With PBE, we obtain for Mn3Mo3B4 (Pm, No. 6) a max. atomic spin moment ms of 1.890 μB.

With r²SCAN, we obtain for NaFeNbO4 (P4322) a max. atomic spin moment ms of 3.620 μB.

Calculations on ordered Hf0.5Ti0.5VO4 (P2, No. 3) with r²SCAN yield a max. atomic spin moment ms of 0.898 μB.

Calculations on VSi3C4 (P3m1) (on the lattice of ZrSi3C4) with r²SCAN yield a max. atomic spin moment ms of 0.830 μB.

With r²SCAN, we obtain for Gd2O2S (I4/mmm, No. 139) a max. atomic spin moment ms of 6.753 μB. Experiment gives Gd2O2S (P-3m1) an ordered moment of 6.78 μB (powder, for Gd, 1.8 K, magnetisation plateau above 12 T).

With PBEsol, we obtain for KMgNiO6I (P312) (+1.2% biaxial strain in the (0001) plane) a max. atomic spin moment ms of 1.518 μB, a strain energy per atom of 3.002 meV atom⁻¹ and a direction-averaged in-plane stress σip (positive for tension) of 2.904 GPa.

Calculations on VAl5Lu3O14 (P321, No. 150) with PBE+U yield a max. atomic spin moment ms of 1.020 μB.

With PBE+U, we obtain for CrLaKO4 (Cmme, No. 67) a max. atomic spin moment ms of 2.100 μB.

Calculations on Cr2Ca2O5 (Pbam, No. 55) with PBEsol (remark: not the ground state) yield a max. atomic spin moment ms of 2.173 μB.

Calculations on MnKCsF6 (F-43m, No. 216) with r²SCAN yield a max. atomic spin moment ms of 2.777 μB.

Calculations on BaMn2V2O8 (R-3) with PBE+U yield a max. atomic spin moment ms of 4.570 μB.

Calculations on La3MnAl2O9 (P4/mmm) with PBE yield a max. atomic spin moment ms of 3.390 μB.

With PBE, we obtain for InCo22B6 (Fm-3m, No. 225) a max. atomic spin moment ms of 1.970 μB.

Calculations on Mn4ZnNiO8 (C2/m, No. 12) with PBE+U yield a max. atomic spin moment ms of 3.930 μB.

Calculations on CrHf10Sb5 (I422, No. 97) with PBE yield a max. atomic spin moment ms of 0.280 μB.

Calculations on MnTiSr2O6 (P4/mmm, No. 123) with HSE06 (remark: not the ground state) yield a max. atomic spin moment ms of 2.790 μB.

With PBEsol, we obtain for Cr2CoO4 (F-43m, No. 216) a max. atomic spin moment ms of 2.680 μB.

With PBE+U, we obtain for Ba3VRh2O9 (P63/mmc) a max. atomic spin moment ms of 0.270 μB.

Calculations on Cr3RbF10 (Pmma, No. 51) with r²SCAN yield a max. atomic spin moment ms of 2.860 μB.

With r²SCAN, we obtain for Li4NbNi3O8 (R-3m) a max. atomic spin moment ms of 1.440 μB.

With PBEsol0, we obtain for FeMg3Si2O8 (Pmc21, No. 26) a max. atomic spin moment ms of 3.690 μB.

With PBE+U, we obtain for Ni2KF7 (Cmmm, No. 65) a max. atomic spin moment ms of 2.250 μB.

With PBE, we obtain for Ag5Eu (P6/mmm, No. 191) ((0001)-plane biaxial strain: +1%, cell clamped out of plane) a max. atomic spin moment ms of 6.614 μB, a strain energy per atom of 1.610 meV atom⁻¹ and a direction-averaged in-plane stress σip (positive for tension) of 1.298 GPa.

With r²SCAN, we obtain for Fe2Ca2SiO7 (P21, No. 4) a max. atomic spin moment ms of 3.980 μB.

Calculations on GdLaPt4 (F-43m) with PBE yield a max. atomic spin moment ms of 6.900 μB.

With r²SCAN, we obtain for Mn2ZnO4 (Fddd, No. 70) a max. atomic spin moment ms of 3.710 μB.

With PBE, we obtain for CrAgS2 (R3m, No. 160) (biaxially strained by -4.5% in the (0001) plane) a max. atomic spin moment ms of 3.042 μB. Experimentally, unstrained CrAgS2 (R3m) has an ordered moment of 2.66 μB (for Cr, 1.5 K, neutron powder diffraction).

With r²SCAN, we obtain for Fe3PO4F3 (R3) a max. atomic spin moment ms of 3.650 μB.

With r²SCAN, we obtain for NiNa5O4 (Pmn21, No. 31) a max. atomic spin moment ms of 1.870 μB.

With PBEsol, we obtain for VSe (Cmcm, No. 63) ((001)-plane biaxial strain: +3%, cell clamped out of plane) a max. atomic spin moment ms of 2.072 μB, a strain energy per atom of 16.77 meV atom⁻¹ and a direction-averaged in-plane stress σip (positive for tension) of 5.064 GPa.

With LDA, we obtain for NiAs-type MnSe (P63/mmc, No. 194) a max. atomic spin moment ms of 3.901 μB.

Calculations on Bi2NiO4 (P42/mbc, No. 135) with r²SCAN yield a max. atomic spin moment ms of 1.660 μB.